Calculated properties

When hafnium nitride (space group P6<sub>3</sub>/mmc, No. 194) (uniaxially strained by +3.6% along [0001], zero transverse strain) is calculated with DFT-PBE, the calculated band gap is 0.00 eV. In the lab, unstrained HfN (Fm-3m) shows a band gap of 0 eV (a metal, no gap).

We ran DFT (r2SCAN) on AgIn3 (space group P4/mmm) and found that its V/N is 23.2 A^3/atom.

We ran DFT (r2SCAN) on delta-hafnium dihydride and found that its DOS within ~0.2 eV of E<sub>F</sub> is 0.385 states/eV per atom and its Fermi velocity averaged over the Fermi surface is 2.936 10⁵ m/s.

When Cd2GaTaAs4 (space group Pmm2) is calculated with DFT-PBEsol, the V/N is 25.5 A^3/atom.

We ran DFT-PBEsol on hexagonal lithium peroxide (space group P6<sub>3</sub>/mmc, No. 194) (uniaxial [11-20] strain of -0.5%) and found that its V/N is 8.0 A^3/atom. When unstrained LiO (P63/mmc) is measured, the volume is 8.47 Å³/atom (diffraction).

When ordered Hf<sub>0.5</sub>Zr<sub>0.5</sub>O<sub>2</sub> (space group Pmmn, No. 59) (uniaxial [100] strain of -0.8%) is calculated with DFT-PBEsol, the calculated smallest direct gap is 4.168 eV.

When Dy4Fe13B4 (space group Cmmm) is calculated with DFT-PBE, the V/N is 14.1 A^3/atom.

When Cs2NaAlCl6 (space group Fm-3m) is calculated with DFT-PBEsol, the V/N is 26.5 A^3/atom.